Q: What does PBEsol give for MnPd2Pt5 (I4/mmm)?
A: The bulk resistivity at room temperature is 11.0 μΩ-cm.

Q: What does PBEsol with spin–orbit coupling give for ε-SnAg3?
A: The bulk resistivity at room temperature is 9.0 μΩ-cm.
In the lab, it shows a resistivity of 12.5 μΩ cm (Cu3Ti type (oP8)).

Task: estimate the r2SCAN result for hP12-tungsten diboride (No. 194).
Answer: bulk resistivity at room temperature 11.0 μΩ-cm
Measurements on it find a resistivity of 23.49 μΩ cm (polycrystal, 295 K, four-point probe).

Task: estimate the r2SCAN result for In8Mg4Ba (No. 139).
Answer: bulk resistivity at room temperature 19.0 μΩ-cm